Calculated properties

Within DFT-PBEsol, B2NAs (Pmn21) is found to have an E_form of -0.02 eV per atom. Within TM, Sr2Fe2OS2F2 (I4/mmm) is found to have an electronic density of states near the Fermi level (within about 0.2 eV) of 0.390 states/eV per atom, a spin polarisation in the vicinity of the Fermi level of -16.99 % and a maximum site-projected spin moment of 3.331 Bohr magnetons. Measurements on it find an ordered moment of 3.3 μB (for Fe, give or take 0.1, taking the structure to be a non-collinear two-k one, at 12 to 20 K, by neutron diffraction, on a powder). wurtzite ZnSe (P63mc) (-3% biaxial strain in the (10-10) plane) was studied in DFT (r2SCAN), where its E(ε) − E(0) equals 15.61 meV/atom and its mean in-plane stress (negative in compression) equals -3.728 GPa. Within DFT (LDA), In4Bi3P (P-43m) is found to have an E_form of 0.01 eV per atom. Within hybrid DFT (HSE06), lonsdaleite (C) (P63/mmc) (started as lonsdaleite) is found to have a calculated minimum vertical band gap of 6.358 eV. Experiment gives C (diamond, Fd-3m) a smallest direct gap of 7.3 eV. Within WC, ordered Sc0.25Ga0.25Al0.5N (P-42m) (uniaxial [001] strain of -3%) is found to have an E(ε) − E(0) of 3.925 meV/atom and a stress along the uniaxial loading direction (positive for tension) of -3.187 GPa. RbScSe2 (P-3m1) was studied in DD-RSH-CAM, where its calculated minimum vertical band gap equals 3.121 eV. Au3VTe4 (P-43m) was studied in DFT (r2SCAN), where its E_form equals -0.20 eV per atom. SrAg2Se2 (P-3m1) was studied in DFT-PBEsol, where its hole effective mass (harmonic mean over directions) equals 0.163 m₀, its shear modulus (VRH average) equals 17.15 GPa, its polycrystalline Young's modulus (Hill) equals 46.77 GPa, its c11 equals 91.98 GPa and its c12 equals 42.92 GPa. Ag2HgGeSe4 (I-42m) was studied in PET-OMAD-S (machine-learned potential) (remark: without LO-TO splitting), where its top zone-centre optical mode equals 271 cm^-1. Cs2Au2TiS4 (C222) was studied in PET-MAD-S 1.6 (machine-learned potential), where its B0 equals 31 GPa. HfSnSe3S (Cm) was studied in rVV10, where its B0 equals 34 GPa. MgZrRhZn (F-43m) was studied in PET-OMat-S (machine-learned potential), where its B0 equals 111 GPa. ordered NbSe0.75S0.25 (P-6m2) was studied in hybrid DFT (HSE06), where its calculated bandgap equals 0.00 eV. Within hybrid DFT (HSE06), 4H-silicon carbide (+1.5% isotropic strain within the (10-10) plane) is found to have a calculated minimum vertical band gap of 4.309 eV. As measured, unstrained SiC (cubic, F-43m) has a smallest direct gap of 6.0 eV (300 K). Ag2CdGeTe2Se2 (C2) (-0.75% isotropic strain within the (100) plane) was studied in DFT (r2SCAN), where its a-axis lattice constant equals 13.87 Å, its unit cell dimension b equals 6.088 Å, its lattice constant c equals 6.061 Å, its calculated density equals 5.820 g cm⁻³, its mean nearest-neighbour (NN) spacing equals 2.546 Å and its distance from silver to the closest atom in its first coordination shell equals 2.629 Å. Sr3PbTe4 (P4/mmm) was studied in hybrid DFT (HSE06), where its calculated bandgap equals 1.85 eV. Within PET-OMat-S (machine-learned potential), Rb2MoCl4Br2 (I4/mmm) is found to have a shear modulus (VRH average) of 4.33 GPa, a polycrystalline Young's modulus (Hill) of 11.32 GPa, a c11 of 17.98 GPa, a c12 of 5.37 GPa, a c13 of 7.55 GPa and a c33 of 12.24 GPa. Within DFT (LDA), B33 HfNi (Cmcm) is found to have an electronic density of states near the Fermi level (within about 0.2 eV) of 0.621 states/eV per atom and an average vF of 3.332 10⁵ m/s. Within DFT (r2SCAN), ilmenite-type zinc metagermanate (remark: without LO-TO splitting) is found to have a top zone-centre optical mode of 708 cm^-1. Within AM05, Nb2Co (I4/mcm) is found to have a volume per atom of 15.1 Å3/atom. Within DFT-PBEsol, YGaN2 (P3m1) (remark: without LO-TO splitting) is found to have a top zone-centre optical mode of 629 cm^-1. Ag2SiS2Te (Imm2) was studied in DFT (LDA) (remark: doubtful: it includes the strain energy of another functional's geometry), where its E_form equals -0.26 eV per atom. VCr2W3Pt6 (C2/m) was studied in PET-OMat-S (machine-learned potential), where its shear modulus (VRH average) equals 125.9 GPa, its polycrystalline Young's modulus (Hill) equals 316.3 GPa, its highest Gamma-point phonon wavenumber of the calculated cell equals 238.3 cm^-1, its Poisson's ratio (Voigt–Reuss–Hill average) equals 0.256, its longitudinal wave velocity of the polycrystalline aggregate equals 4.696 km/s and its polycrystalline transverse sound velocity equals 2.688 km/s. Within r2SCAN+rVV10, h-boron nitride (P63/mmc) (+4.5% shear deformation between [0001] and [1-100]) is found to have a calculated bandgap of 4.68 eV. Measurements on unstrained BN (hexagonal, P63/mmc) find a band gap of 6.4 eV (approximate). Within r2SCAN+SOC, MgVO3 (Cmcm) (uniaxially strained by -3% along [001], zero transverse strain) is found to have a net spin moment of 0.20 Bohr magnetons per atom. MoNi6In (P4/mmm) was studied in DFT-PBEsol, where its softest optical mode frequency at q = 0 (negative if unstable) equals 117.4 cm^-1, its phonon-limited in-plane resistivity ρab at room temperature equals 39.68 μΩ·cm, its c-axis electron-phonon resistivity at room temperature equals 51.17 μΩ·cm, its e-ph coupling constant equals 0.295 and its electronic MFP λe (T = 300 K) equals 4.169 nm. KNaLiVTe4 (I-4) was studied in DFT (LDA), where its E_form equals -0.56 eV per atom. Cu3Ir4Si2 (P-3m1) was studied in DFT-PBEsol, where its volume per atom equals 12.6 Å3/atom. ordered ZnSe0.25Te0.75 (I-42m) was studied in DFT-PBEsol (remark: doubtful), where its direction-averaged optical dielectric constant equals 8.768 and its long-wavelength refractive index n∞ averaged over polarisation directions equals 2.961. Within vdW-DF2, Co2AlSi (Fm-3m) (+0.8% isotropic strain within the (110) plane) is found to have a volume per atom of 11.7 Å3/atom. Within rev-vdW-DF2, HgSiSbH (P3m1) is found to have an E_form of 0.16 eV per atom.